Computed values

In the lab, RbBr (Pm-3m) shows a bulk modulus of 16.3 GPa (extrapolated to zero pressure, where this structure is unstable, at 300 K, by x-ray diffraction under compression, on a polycrystal). According to PBEsol, CsCl-type RbBr in Pm-3m has a bulk elastic modulus of 17 GPa.
At the r2SCAN level, Pb5O6 in R3c, #161 shows a net magnetization of 0.00 Bohr magnetons per atom.
At the PBEsol level, a (130) slab of TiTa3Si2 in Cmmm, #65 shows a surface energy per unit area of 2.79 J/m².
According to r2SCAN, the (100) surface of CuPd7O12 in P2/m has a surface energy per unit area of 0.96 J/m².
According to the study of a defect (r²SCAN, against HSE06's band edges), the point defect Cu_i in cubic beryllium nitride has an E_form (mid-gap Fermi level, growth conditions favoring the defect) of 4.80 eV and a copper interstitial defect formation energy relative to the pure element, with the Fermi level at midgap of 4.80 eV.
At the r2SCAN level, LaAuO2 in R-3m, #166 shows an enthalpy of formation of -2.37 eV/atom.
At the r2SCAN level, Rh5Pd3Sn2 in R-3m, #166 shows an atomic volume of 15.2 Å³ per atom.
According to r²SCAN+rVV10, the (10-1) surface of BaTeSe in Cc has a surface energy per unit area of 0.33 J/m².
At the HSE06 level, Mg5Zn4O9 in C2/m, #12 shows a theoretical band-gap energy of 4.00 eV.
According to r2SCAN, Nb31WGe15B in Cm, #8 has a net magnetization of 0.00 Bohr magnetons per atom.
At the PBEsol level, MgB2C2 in P222_1, #17 shows a net magnetization of 0.00 Bohr magnetons per atom.
At the r²SCAN+rVV10 level, a (001) slab of Be2SiC2 in P4_2/nmc, #137 shows a surface energy per unit area of 1.98 J/m².
According to r2SCAN, the (221) surface of AcSn3 in Pm-3m has a surface energy per unit area of 0.55 J/m².
According to r²SCAN+D4, Cd(NH3)F2·H2O in Cm, #8 has an enthalpy of formation of -1.23 eV/atom.
At the r²SCAN+rVV10 level, PdVTe2 in Pmna shows a theoretical band-gap energy of 0.00 eV.
According to r²SCAN+U, GeV2MoO10 in P-1, #2 has a net magnetization of 0.00 Bohr magnetons per atom.
Experiment gives Cs2SnTe4 (orthorhombic) a density of 5.04 g/cm³ (single crystal, calculated from lattice parameters, X-ray). At the r²SCAN+rVV10 level, Cs2SnTe4 in P-1, #2 shows a density of 4.78 g/cm^3, an energy above the convex hull of competing phases of 37 meV per atom and a crystal binding energy relative to isolated atoms of 2.89 eV/atom.
According to r2SCAN, the (111) surface of Zr15WO9N16 in P1 (remark: may be polar) has a surface energy per unit area of 1.40 J/m².
At the r²SCAN+U level, LiMgVO4 in I-4 shows an enthalpy of formation of -2.57 eV/atom.
According to r2SCAN, NiPt2 in P6_3/mmc, #194 has a largest local moment of 1.16 μB, a saturation magnetization of 0.00 T, a magnitude of the spin polarisation of the Fermi-level density of states of 0.00 % and a min(E_non-FM) − EFM of -12 meV per magnetic atom.
At the r2SCAN level, TiSnBO3N in P3, #143 shows a bulk elastic modulus of 45 GPa.
At the r²SCAN+rVV10 level, KBa2NiCl3 in P4/mmm, #123 shows an atomic volume of 33.7 Å³ per atom.
At the HSE06 level, AlTiPN4 in R3, #146 shows a net magnetization of 0.00 Bohr magnetons per atom.
At the r2SCAN level, a (100) slab of LiWIn26P26 in F-43m, #216 (remark: may be polar) shows a surface energy per unit area of 0.86 J/m².